Computed values

wurtzite BP (under 16 GPa pressure) was studied in DFT-LDA, where its atomic volume equals 11 Å³/atom. In the lab, BP (F-43m) at ambient pressure shows a volume of 11.68 Å³/atom (diffraction).

B1 SrS was studied in LAK, where its atomic volume equals 28 Å³/atom. As measured, it has a volume of 27.14 Å³/atom (diffraction).

TiMoVC2 in R3m, No. 160 was studied in DFT (PBE), where its atomic volume equals 11 Å³/atom.

Within SevenNet-l3i5 (machine-learned potential), TaWMoAl in F-43m, No. 216 is found to have an atomic volume of 16 Å³/atom.

Within optB88-vdW, YGaN2 in P-4m2, No. 115 (under 2.5 GPa pressure) is found to have an atomic volume of 15 Å³/atom.

WSi in P-6m2, No. 187 was studied in DFT (PBEsol), where its atomic volume equals 15 Å³/atom.

Within PBE+D3, 1T-SnS2 is found to have an atomic volume of 24 Å³/atom.

ordered BeTe0.25Se0.75 in P-43m, No. 215 was studied in PET-OMAD-S+D3(BJ) (machine-learned potential), where its atomic volume equals 18 Å³/atom.

RbCl in Pm-3m, No. 221 was studied in PBE+D3(BJ), where its atomic volume equals 30 Å³/atom. In experiments on RbCl (Fm-3m), the volume is 35.60 Å³/atom (diffraction).

Within DFT (PBE), NbAs in I41md, No. 109 is found to have an atomic volume of 18 Å³/atom. Experiment gives it a volume of 17.39 Å³/atom (diffraction).

Within WC, Sr2SeO in P4/mmm, No. 123 is found to have an atomic volume of 24 Å³/atom.

famatinite Cu3SbS4 (under 12 GPa pressure) was studied in DFT (PBEsol), where its atomic volume equals 17 Å³/atom. Experiment gives Cu3SbS4 (I-42m) at ambient pressure a volume of 19.49 Å³/atom (diffraction).

Within PET-MAD-S 1.6 (machine-learned potential), D022 VAl3 (under 6 GPa pressure) is found to have an atomic volume of 14 Å³/atom.

Within DFT (r2SCAN), GaB2As2Sb in I-4m2, No. 119 is found to have an atomic volume of 18 Å³/atom.

Ga3P2As in P3m1, No. 156 was studied in vdW-DF2, where its atomic volume equals 24 Å³/atom.

ordered Cs0.25Rb0.75H in Pm-3m, No. 221 was studied in DFT (PBEsol), where its atomic volume equals 27 Å³/atom.

Within PET-MAD-S 1.6 (machine-learned potential), magnesite (MgCO3) is found to have an atomic volume of 9 Å³/atom. In experiments on it, the volume is 9.31 Å³/atom (297 K, diffraction).

Within DFT (r2SCAN), CsCl-type LaIn is found to have an atomic volume of 31 Å³/atom.

CoCuAl2 in Fm-3m, No. 225 was studied in DFT (r2SCAN), where its atomic volume equals 12 Å³/atom.

Within DFT (PBE), Ge2Si in I41/amd, No. 141 is found to have an atomic volume of 23 Å³/atom.

Within PET-OMat-S (machine-learned potential), A15 Ta3Au in Pm-3n, No. 223 is found to have an atomic volume of 18 Å³/atom. Experimentally, Ta3Au (Pm-3n) has a volume of 17.78 Å³/atom (diffraction).

B3 BeSe (under 20 GPa pressure) was studied in DFT (PBEsol), where its atomic volume equals 14 Å³/atom.

TaMoCAs in P3m1, No. 156 was studied in DFT (PBEsol), where its atomic volume equals 13 Å³/atom.

Within DFT (PBE), CsCl-type SbIn is found to have an atomic volume of 28 Å³/atom. When SbIn (F-43m) is measured, the volume is 33.98 Å³/atom (diffraction).